{"formula": "monoclinic B₆P₃AsSb₂", "sg": "Cm", "xc": "PBE0-1/3", "theoretical largest energy gap near the Fermi level [eV]": 2.359, "theoretical energy of the lowest unoccupied state relative to the highest occupied state [eV]": 2.359}
{"formula": "orthorhombic Fr₂GeP₂", "sg": "Ibam", "case": "neutral Ge_P center, 30-atom host supercell", "xc": "CAM-B3LYP", "theoretical largest energy gap near the Fermi level [eV]": 3.681, "theoretical energy of the lowest unoccupied state relative to the highest occupied state [eV]": 3.681, "total spin magnetic moment of the cell [μB]": 1, "largest local magnetic moment (spin contribution) [μB]": 0.312}
{"formula": "monoclinic Cu₂Al₂SSe₃", "sg": "C2", "case": "Co_Cu center, dopant: Co, 12.5%", "xc": "DD-RSH-CAM", "theoretical largest energy gap near the Fermi level [eV]": 2.263, "theoretical energy of the lowest unoccupied state relative to the highest occupied state [eV]": 2.263, "total spin magnetic moment of the cell [μB]": 2, "largest local magnetic moment (spin contribution) [μB]": 1.972}
{"formula": "tetragonal ordered Mg₀.₁₂₅Cd₀.₈₇₅Te", "sg": "I4̄2m", "case": "vanadium at the Cd position (site 3 of 3), sublattice concentration 1/14", "xc": "HISS", "theoretical largest energy gap near the Fermi level [eV]": 1.811, "theoretical energy of the lowest unoccupied state relative to the highest occupied state [eV]": 1.811, "total spin magnetic moment of the cell [μB]": 3, "largest local magnetic moment (spin contribution) [μB]": 2.735}
{"formula": "orthorhombic ZnSiN₂", "case": "Ni_Zn center, sublattice concentration 1/8", "xc": "HISS", "theoretical largest energy gap near the Fermi level [eV]": 4.668, "theoretical energy of the lowest unoccupied state relative to the highest occupied state [eV]": 4.668, "total spin magnetic moment of the cell [μB]": 2, "largest local magnetic moment (spin contribution) [μB]": 1.697}
{"formula": "triclinic Mg₂CdZn₃Te₆", "sg": "P1", "case": "In_Mg center (site 2 of 2), sublattice concentration 1/4", "xc": "hybrid DFT (HSE06)", "theoretical largest energy gap near the Fermi level [eV]": 1.300, "theoretical energy of the lowest unoccupied state relative to the highest occupied state [eV]": 0.000}
{"formula": "Sc₂Sb₂Se₃Te₃", "case": "Pb_Sb center (3-fold site) in a sheet, dopant: Pb, 12.5%", "xc": "WC", "theoretical largest energy gap near the Fermi level [eV]": 0.707, "theoretical energy of the lowest unoccupied state relative to the highest occupied state [eV]": 0.000}
{"formula": "cubic BaSnO₃", "sg": "Pm3̄m", "case": "Lu_Sn center, sublattice concentration 1/8", "experiment": "undoped BaSnO3 (cubic perovskite, Pm-3m): band gap = 2.95 eV (single crystal, optical transmission)", "xc": "PBEsol+D3(BJ)", "theoretical largest energy gap near the Fermi level [eV]": 1.738, "theoretical energy of the lowest unoccupied state relative to the highest occupied state [eV]": 0.000}
{"formula": "monoclinic Ga₆PAs₂Sb₃", "sg": "Cm", "xc": "PBEsol0", "theoretical largest energy gap near the Fermi level [eV]": 1.400, "theoretical energy of the lowest unoccupied state relative to the highest occupied state [eV]": 1.400}
{"formula": "SrBi2SnO6", "sg": "R3", "case": "neutral O interstitial, 30-atom cell", "xc": "DFT (r2SCAN)", "theoretical largest energy gap near the Fermi level [eV]": 3.083, "theoretical energy of the lowest unoccupied state relative to the highest occupied state [eV]": 3.083}
{"formula": "In3NPAs", "sg": "Cm", "case": "neutral N vacancy (site 1 of 2), 36-atom cell", "xc": "DFT (r2SCAN)", "theoretical largest energy gap near the Fermi level [eV]": 0.405, "theoretical energy of the lowest unoccupied state relative to the highest occupied state [eV]": 0.000}
{"formula": "tetragonal Cu₂ZnI₄", "sg": "P4̄2m", "experiment": "Cu2ZnI4 (I-42m): band gap = 3.1 eV (film, optical absorption)", "xc": "hybrid DFT (HSE06)", "theoretical largest energy gap near the Fermi level [eV]": 2.749, "theoretical energy of the lowest unoccupied state relative to the highest occupied state [eV]": 2.749}
{"formula": "Ba2OsHO6", "sg": "Cm", "case": "neutral O vacancy (site 1 of 5), 30-atom cell", "xc": "HSEsol", "remark": "not the ground state; doubtful", "theoretical largest energy gap near the Fermi level [eV]": 1.351}
{"formula": "Ta2O5", "sg": "Cmmm", "case": "Se substituting for O (site 3 of 3), 1 in 30", "experiment": "undoped Ta2O5 (phase not stated): band gap = 4.0 eV", "xc": "PBEsol0+SOC", "theoretical largest energy gap near the Fermi level [eV]": 3.094, "theoretical energy of the lowest unoccupied state relative to the highest occupied state [eV]": 3.094}
{"formula": "tetragonal La₃O₄At", "sg": "P4/mmm", "xc": "hybrid DFT (HSE06)", "theoretical largest energy gap near the Fermi level [eV]": 3.892, "theoretical energy of the lowest unoccupied state relative to the highest occupied state [eV]": 3.892}
{"formula": "Cu2ZnSiS4", "sg": "Pmn21", "experiment": "band gap = 2.97 eV (wurtz-stannite, 300 K, indirect)", "xc": "r2SCANh", "theoretical largest energy gap near the Fermi level [eV]": 2.526, "theoretical energy of the lowest unoccupied state relative to the highest occupied state [eV]": 2.526}
{"formula": "triclinic Ga₆AlSb₇", "sg": "P1", "xc": "hybrid DFT (HSE06)", "theoretical largest energy gap near the Fermi level [eV]": 0.935, "theoretical energy of the lowest unoccupied state relative to the highest occupied state [eV]": 0.935}
{"formula": "monoclinic SnZrBr₆", "sg": "C2/m", "xc": "r2SCAN+D3(BJ)", "theoretical largest energy gap near the Fermi level [eV]": 2.013, "theoretical energy of the lowest unoccupied state relative to the highest occupied state [eV]": 2.013}
{"formula": "delafossite CuGaO₂", "case": "S_O center, dopant: S, 3.12%", "experiment": "undoped CuGaO2 (R-3m): band gap = 2.55 eV (powder, optical absorption)", "xc": "DSH", "theoretical largest energy gap near the Fermi level [eV]": 3.211, "theoretical energy of the lowest unoccupied state relative to the highest occupied state [eV]": 3.211}
{"formula": "orthorhombic InAl₃P₃As", "sg": "Pmm2", "case": "neutral v_P center (site 3 of 3), 64-atom host supercell", "xc": "hybrid DFT (HSE06)", "theoretical largest energy gap near the Fermi level [eV]": 1.282, "total spin magnetic moment of the cell [μB]": 1, "largest local magnetic moment (spin contribution) [μB]": 0.122}
{"formula": "rhombohedral AgNCO", "sg": "R3̄", "case": "In_Ag center, dopant: In, 16.7%", "xc": "DFT (PBEsol)", "theoretical largest energy gap near the Fermi level [eV]": 2.315, "theoretical energy of the lowest unoccupied state relative to the highest occupied state [eV]": 2.315}
{"formula": "Ba2SrSb2", "sg": "P-3m1", "case": "Bi substituting for Sb, 1 in 12", "xc": "HSE12s", "theoretical largest energy gap near the Fermi level [eV]": 0.709, "theoretical energy of the lowest unoccupied state relative to the highest occupied state [eV]": 0.709}
{"formula": "monoclinic HgZn₂SSe₂", "sg": "Cm", "xc": "hybrid DFT (HSE06)", "theoretical largest energy gap near the Fermi level [eV]": 1.432, "theoretical energy of the lowest unoccupied state relative to the highest occupied state [eV]": 1.432}
{"formula": "monoclinic KMgAgS₂", "sg": "P2/c", "case": "neutral Oᵢ center, 40-atom host supercell", "xc": "r2SCAN+D3(BJ)", "theoretical largest energy gap near the Fermi level [eV]": 2.568, "theoretical energy of the lowest unoccupied state relative to the highest occupied state [eV]": 2.568}